Simulation summary

Mg4Sn3S7 (space group Imm2), at 1 GPa / DFT (LDA) / calculated smallest direct gap 0.604 eV
CsRb2MnO4 (space group I-42m), at 0.5 gigapascals / DFT-PBEsol / volume 20.7 Å³/atom
AgCuHgGeSe4 (space group Ama2), +2.4% strain along the [100] axis, no transverse cell relaxation / DFT-r2SCAN / mean distance to the nearest neighbour 2.463 Å / shortest distance from Hg to its first shell of neighbours 2.593 Å / longest distance from Hg to its first shell of neighbours 2.743 Å
HfZr5GaSb2 (space group Amm2), (001) biaxial strain, ε = -1% / DFT (LDA) / density of states within about 0.2 eV of the Fermi level 0.349 states/eV per atom
Mg2Hg3ZnS6 (space group P3m1) / DFT-HSE06 / calculated band gap 1.48 eV
K4AuI2Cl (space group Imma) / BEEF-vdW (remark: doubtful) / hole mass (harmonic mean over directions) 2.046 m_e
CaC4O4 (space group I41/amd), -0.8% strain applied along the [100] axis / DFT-HSE06 / volume 13.6 Å³/atom
Y3TlC (space group Pm-3m), on the lattice of Sc3TlC / DFT-r2SCAN / density of states within about 0.2 eV of the Fermi level 0.158 states/eV per atom / shear modulus (Hill average) 107.6 GPa / Young's modulus (Hill average) 270.6 GPa / elastic constant C11 359.0 GPa / elastic constant C12 99.62 GPa / elastic constant C44 94.93 GPa
Mg2GdNi9 (space group R-3m) / PET-OMat-S (machine-learned potential) / energy of formation -0.26 eV/atom
Mo2N (space group I41/amd) / PBEsol+DMFT / largest lasting moment of a d shell in the paramagnet 0.113 μB / largest instantaneous moment of a d shell 1.735 μB / mass enhancement of the quasiparticles 1.146
Nb10PdPt (space group C2/m) / DFT-r2SCAN / elastic Debye temperature 331.2 K
L12 Pt3Sn / r2SCAN-L / volume 16.7 Å³/atom; vs lab value: volume 16.00 Å³/atom (diffraction)
CaRuC (space group P4/nmm) / DFT (LDA) / density of states within about 0.2 eV of the Fermi level 0.444 states/eV per atom
Co7Au (space group Fm-3m), at the lattice parameters of Co7Cu / DFT-r2SCAN (remark: doubtful: two programs disagree under PBEsol) / elastic constant C11 300.0 GPa / elastic constant C12 272.2 GPa / Poisson's ratio (Hill average) 0.386
C2H6O6 (space group P21/c) / MS1 (remark: doubtful: it includes the strain energy of another functional's geometry) / energy of formation -1.00 eV/atom; vs lab value: formation enthalpy -1426 kJ/mol (298 K, combustion calorimetry)
TaIr3O8 (space group R-3) / DFT-HSE06 / density of states within about 0.4 eV of the Fermi level 0.294 states/eV per atom
TeSe3O (space group P1), +1.5% biaxial strain in the (001) plane / DD-r2SCANH / calculated smallest direct gap 1.904 eV
Cd3N2 (space group R-3c) / DFT-r2SCAN / volume 15.8 Å³/atom
Ca5S4Se (space group C2/m), +1.5% shear strain between [001] and [010] / DFT-PBEsol / calculated band gap 2.01 eV
CuGaTi2S6 (space group R3) / MACE-MPA-0 (machine-learned potential) / energy of formation -0.87 eV/atom
LaW2SiGeC (space group P4mm) / DFT-r2SCAN / bulk modulus 180 GPa
Ca2HgO2I2 (space group C2/m) / DFT-r2SCAN / onset of strong absorption (10 per μm) 3.795 eV / reflectance at 589 nm 15.10 % / refractive index at 589 nm 2.271 / extinction coefficient at 589 nm 0.000 / refractive index at 193 nm 2.511 / extinction coefficient at 193 nm 2.007
cadmium dolomite (CdMgC2O6) / HISS / mean electron mass 0.96 m_e
UFeS3 (space group Cmcm), +0.8% uniaxial strain along [001] / DFT-r2SCAN (remark: doubtful: the cell isn't fully relaxed) / volume 19.2 Å³/atom